First-principles data

Compound, Symmetry, System, Method, Remark, Result, observed
Sr2ZnMoO6, Fm-3m, +1.5% biaxial strain in the (110) plane, DFT (PBE), -, calculated band gap 2.03 eV, "unstrained Sr2ZnMoO6 (I4/m): band gap = 2.7 eV (powder, diffuse reflectance)"
LiSe2O2Cl, "Imm2, No. 44", on the lattice of LiS2O2Cl, PBE+D3(BJ), -, lowest optical phonon at the zone centre (negative if imaginary) -80.00 cm⁻¹, -
Ba3Lu2S6, "I4/mmm, No. 139", -, DFT (PBEsol), -, mean electron effective mass 0.88 electron masses, -
Au3In5Sn3Sb, Amm2, -, MACE-MPA-0 (machine-learned potential), -, formation energy -0.12 eV per atom, -
wurtzite gallium mononitride, -, +1% uniaxial strain along [11-20], GFN1-xTB (tight binding), -, volume 13.0 Å³ per atom, unstrained GaN (P63mc): volume = 11.52 Å³/atom (diffraction)
CaZn2P2, P-3m1, +1% biaxial strain in the (0001) plane, SCAN, -, "hole mass (harmonic mean over directions) 0.248 m_e; energy relative to the unstrained cell 1.970 meV/atom; mean in-plane stress, positive in tension 1.778 GPa", -
MgZn2Te3, "P63mc, No. 186", -, DFT (PBEsol), -, formation energy -0.52 eV per atom, -
Mo2Re2ZnAl, Cm, +1.2% biaxial strain in the (100) plane, DFT (PBE), -, volume 15.2 Å³ per atom, -
Ba2PSbO6, "Fm-3m, No. 225", -, DFT (PBEsol), doubtful, hole mass (harmonic mean over directions) 0.962 m_e, -
KCo2Mg9, "P6/mmm, No. 191", -, MACE-MPA-0 (machine-learned potential), -, formation energy 0.11 eV per atom, -
hexagonal hafnium diboride, -, -, DFT (PBE), -, density of states within about 0.2 eV of the Fermi level 0.102 states/eV per atom; shear modulus (Hill average) 243.1 GPa; Young's modulus (Hill average) 552.5 GPa; elastic constant C11 598.0 GPa; elastic constant C12 69.55 GPa; elastic constant C13 124.6 GPa, "shear modulus = 223 GPa (ceramic), Young's modulus = 500 GPa (polycrystal)"
Ti3Ru2Al3, "Pmm2, No. 25", -, PET-OMat-S (machine-learned potential), without LO-TO splitting, highest zone-center phonon frequency 363 cm⁻¹, -
EuZnGe, "Immm, No. 71", -, DFT (PBEsol), -, formation energy -0.59 eV per atom, -
MgZnSc4O8, "F-43m, No. 216", "+2.4% uniaxial strain along [001], other dimensions held", DFT (PBEsol), -, mean electron effective mass 0.53 electron masses, -
TiSiO4, Cmmm, -, PBEsol+U, -, hole mass (harmonic mean over directions) 1.618 m_e, -
copper(I) chromite, "C2/m, No. 12", -, SevenNet-l3i5 (machine-learned potential), doubtful, volume 11.5 Å³ per atom, CuCrO2 (R-3m): volume = 10.91 Å³/atom (diffraction)
lonsdaleite (carbon), -, -3% biaxial strain in the (10-10) plane, PW91, -, calculated band gap 3.06 eV, "unstrained C (diamond, Fd-3m): band gap = 5.33 eV (indirect)"
NaGdGa6, "P4/mmm, No. 123", -4.5% biaxial strain in the (110) plane, DFT (PBE), -, volume 18.8 Å³ per atom, -
LiW3S6, "P-3m1, No. 164", -, GFN1-xTB (tight binding), -, lowest optical phonon at the zone centre (negative if imaginary) 27.05 cm⁻¹, -
Cu2NiTi3S8, R-3m, -1.6% biaxial strain in the (0001) plane, CHGNet 0.3.0 (machine-learned potential), -, volume 17.2 Å³ per atom, -
ZnSn2GeO4, "Cm, No. 8", -, GW (G0W0@PBEsol), -, calculated band gap 1.82 eV, -
CuSbC2O6, R-3, at 4.5 GPa, DFT (PBEsol), -, lattice constant a 4.851 Å; lattice constant c 15.54 Å; density 4.804 g/cm³; mean distance to the nearest neighbour 1.481 Å; shortest distance from Sb to its first shell of neighbours 2.299 Å; longest distance from Sb to its first shell of neighbours 2.299 Å, -
LiNbS2, "P-6m2, No. 187", "-1.5% biaxial strain in the (0001) plane, other dimensions held", DFT (PBEsol), -, mean distance to the nearest neighbour 2.451 Å; shortest distance from Nb to its first shell of neighbours 2.454 Å; longest distance from Nb to its first shell of neighbours 2.520 Å, -
MgCu2-type ZrZn2, -, -, DFT (PBE), -, lattice constant a 7.399 Å; density 7.279 g/cm³; mean distance to the nearest neighbour 2.767 Å, "a = 7.397 Å (diffraction), density = 7.16 g/cm³ (cubic)"